Calculated properties

* ScB$_{2}$N$_{3}$ [#42]: r²SCAN+rVV10 theoretical band gap 0.00 eV
* silver copper sulfide (AgCuS) [#63], -2.4% (010) biaxial strain: DFT-PBE theoretical band gap 0.00 eV [measured: unstrained AgCuS (room-temperature orthorhombic (beta), Cmc21): band gap = 0.9 eV (optical diffuse reflectance)]